Calculated properties

Formula  Symmetry  Case  Method  V/N [Å³/atom]  measured
orthorhombic Ga1 La1 O1 S2  Pbcm, #57  -  MACE-MPA-0 (machine-learned potential)  18.8  -
tetragonal Mg-Ti-Zr compound MgTi2Zr  P4mm, #99  -  r²SCAN  20.0  -
tetragonal cadmium indium selenide CdIn2Se4  I-42m, #121  -  PET-OMAD-S+D3(BJ) (machine-learned potential)  26.5  -
monoclinic magnesium zinc hafnium oxide MgZnHfO4  Cm, #8  -  SevenNet-l3i5+D3(BJ) (machine-learned potential)  13.0  -
trigonal lead selenide PbSe  P3m1, #156  -  r2SCAN+rVV10  30.7  PbSe (Fm-3m): volume = 28.45 Å³/atom (120 K, diffraction)
RbCdCl3  P63/mmc  +0.75% biaxial strain in the (10-10) plane  HSE06  30.6  unstrained RbCdCl3 (Pnma): volume = 26.90 Å³/atom (diffraction)
monoclinic zinc tin oxide Zn2Sn3O8  C2/m, #12  -  AM05  12.5  -
Mg2BN2Cl  C2/c  -  r2SCAN-L  14.7  Mg2BN2Cl (Pbca): volume = 14.26 Å³/atom (diffraction)
orthorhombic Ca-La-Pd-Zn compound CaLaPdZn2  Imm2, #44  +2.4% biaxial strain parallel to (100)  HSEsol  22.9  -
trigonal Mo1 S3 Se5 W3  P3m1, #156  -  r2SCAN+D3(BJ)  19.5  -
tetragonal Nb-Rh-Pt compound Nb3Rh2Pt  P4/mmm, #123  -  r2SCAN+SOC  15.8  -
rutile-type ZrO2  P4_2/mnm, #136  under 6 GPa  HSEsol  12.2  ZrO2 (P21/c) at ambient pressure: volume = 11.72 Å³/atom (diffraction)